First-principles data

Zn2PdAg (P4/mmm)
functional: rSCAN
remark: doubtful
mean Fermi velocity ⟨vF⟩: 10.15 10⁵ m/s

zirconium dialuminide (P6/mmm)
functional: rMS-RPBEl
remark: doubtful
mean Fermi velocity ⟨vF⟩: 6.266 10⁵ m/s

AuSr2 (I4/mmm)
functional: r²SCAN
mean Fermi velocity ⟨vF⟩: 4.990 10⁵ m/s
directionally averaged bare plasma frequency: 4.427 eV
basal-plane Drude plasma energy ħω_p: 4.393 eV
Drude plasma energy ħω_p along the c axis: 4.492 eV
(ρλ)_avg over directions: 15.57 10⁻¹⁶ Ω m²
basal-plane ρλ: 15.04 10⁻¹⁶ Ω m²

ZnHf2N (R-3m), (0001) biaxial strain, ε∥ = +2.4%, ε⊥ = 0
functional: HSE
remark: doubtful
mean Fermi velocity ⟨vF⟩: 6.146 10⁵ m/s

PdCu2Ag (P4/mmm)
functional: DFT-LDA
remark: doubtful
mean Fermi velocity ⟨vF⟩: 7.797 10⁵ m/s

ZnPdSrBa (R3m)
functional: DFT-LDA
remark: doubtful
mean Fermi velocity ⟨vF⟩: 3.323 10⁵ m/s

Sc2TeS (R3m), +1% biaxial strain in the (11-20) plane
functional: r²SCAN
mean Fermi velocity ⟨vF⟩: 2.739 10⁵ m/s
E(ε) − E(0): 2.365 meV/atom
average of the two in-plane principal stresses (tension taken as positive): 1.762 GPa

ZnRhSc2 (P4/mmm)
functional: vdW-DF3-opt1
remark: doubtful
mean Fermi velocity ⟨vF⟩: 3.447 10⁵ m/s

Y2SeS (R3m)
functional: DFT-LDA
remark: doubtful
mean Fermi velocity ⟨vF⟩: 3.510 10⁵ m/s

Sn2AsTe (R-3m)
functional: r²SCAN
remark: doubtful
mean Fermi velocity ⟨vF⟩: 7.070 10⁵ m/s

NiRuSc2 (P4/mmm)
functional: vdW-DF-cx
remark: doubtful
mean Fermi velocity ⟨vF⟩: 3.867 10⁵ m/s

NiAs-type scandium monotelluride, +2% [1-100] uniaxial strain
functional: r²SCAN
remark: doubtful
mean Fermi velocity ⟨vF⟩: 2.848 10⁵ m/s

GaNi2Ag (P4/mmm)
functional: GGA-PBEsol
remark: doubtful
mean Fermi velocity ⟨vF⟩: 3.348 10⁵ m/s

WNbMoAl (P4mm)
functional: GGA-PBEsol
remark: doubtful
mean Fermi velocity ⟨vF⟩: 2.828 10⁵ m/s

AlZn2Ta (P4/mmm)
functional: OFR2
remark: doubtful
mean Fermi velocity ⟨vF⟩: 7.174 10⁵ m/s

ZnZr2Mg (P4/mmm)
functional: DFT-LDA
remark: doubtful
mean Fermi velocity ⟨vF⟩: 3.741 10⁵ m/s

Cu3Ag (Pmmm)
functional: DFT-LDA
remark: doubtful
mean Fermi velocity ⟨vF⟩: 9.574 10⁵ m/s

bcc vanadium, -0.75% [111] uniaxial strain
functional: DFT-LDA
mean Fermi velocity ⟨vF⟩: 3.962 10⁵ m/s
directionally averaged bare plasma frequency: 8.290 eV
basal-plane Drude plasma energy ħω_p: 8.290 eV
Drude plasma energy ħω_p along the c axis: 8.291 eV
(ρλ)_avg over directions: 3.423 10⁻¹⁶ Ω m²
basal-plane ρλ: 3.417 10⁻¹⁶ Ω m²
experiment: unstrained V (Im-3m): plasma energy = 4.9 eV (295 K, Drude fit), plasma energy = 5.29 eV (from infrared Drude fit, optical), plasma energy = 4.92 eV (from infrared Drude fit, optical)

Ga3Mg (Pm-3m)
functional: GGA-PBEsol
remark: doubtful
mean Fermi velocity ⟨vF⟩: 12.21 10⁵ m/s

L10 CuAu, -0.8% [001] uniaxial strain
functional: r²SCAN
remark: doubtful
mean Fermi velocity ⟨vF⟩: 9.876 10⁵ m/s

tantalum trialuminide (P4/mmm)
functional: HSE
mean Fermi velocity ⟨vF⟩: 7.616 10⁵ m/s

WCo2Ni (P4/mmm)
functional: SOGGA
mean Fermi velocity ⟨vF⟩: 2.389 10⁵ m/s

AlNiRuTa (F-43m)
functional: WC
mean Fermi velocity ⟨vF⟩: 3.200 10⁵ m/s

In2PdAu (Pm)
functional: r²SCAN
remark: doubtful
mean Fermi velocity ⟨vF⟩: 8.104 10⁵ m/s

Sn2YAg (P4/mmm), lattice parameters set to MgYSn2 values
functional: r2SCAN-L
remark: doubtful
mean Fermi velocity ⟨vF⟩: 6.416 10⁵ m/s

RuBaAs2 (R-3m)
functional: optB88-vdW
remark: doubtful
mean Fermi velocity ⟨vF⟩: 3.061 10⁵ m/s

WMoAl2 (Pm), on the lattice of WMoNi2
functional: AM05
remark: doubtful
mean Fermi velocity ⟨vF⟩: 5.318 10⁵ m/s

Ga2Zr (P6/mmm), shear strain of +1.5% between the [0001] and [11-20] directions
functional: r²SCAN
remark: doubtful
mean Fermi velocity ⟨vF⟩: 4.808 10⁵ m/s

ZnZrSc2 (P4/mmm)
functional: mBEEF
remark: doubtful
mean Fermi velocity ⟨vF⟩: 2.335 10⁵ m/s

Pd2NbTa (P4/mmm)
functional: r²SCAN
remark: doubtful
mean Fermi velocity ⟨vF⟩: 4.854 10⁵ m/s

CuAg (P4/nmm)
functional: HSE
remark: doubtful
mean Fermi velocity ⟨vF⟩: 13.82 10⁵ m/s

AuZnBa2 (P3m1)
functional: SG4
remark: doubtful
mean Fermi velocity ⟨vF⟩: 2.406 10⁵ m/s